DFT results

r²SCAN+U+rVV10 gives Cu4 N1 O4 [P-1] a net magnetic moment of 0.00 μB/atom.

r2SCAN predicts that a neutral Cd vacancy in HfPt2CdAs2 [I-42d] (Cd-rich) has a formation energy of 0.88 eV.

r2SCAN predicts that Co2 Ge1 Mn2 Ni2 Sn1 [P-4m2] has a formation energy of -0.20 eV/atom.

r2SCAN gives the (111) surface plane of Be8 Ge15 N32 Os1 Zn8 [P-4] (remark: may be polar) a surface energy of 2.21 J/m2.

r2SCAN gives CsLa2Ni4As4O2 [I4/mmm] a theoretical band gap of 0.00 eV.

r²SCAN+rVV10 gives Cd1 Te1 [Ima2] a theoretical least direct gap of 1.23 eV. In experiments on Cd1 Te1 (F-43m), the band gap is 1.47 eV (direct).

HSE06 predicts that LaCoO3 [Pnma] has a formation energy of -2.44 eV/atom. When LaCoO3 (R-3c) is measured, the formation enthalpy is -1232 kJ/mol (powder, 298.15 K, acid solution calorimetry).

RPBE predicts that the (001) surface of CsRhPd3Te2 [Amm2] has an adsorption energy of H by RPBE of -0.02 eV.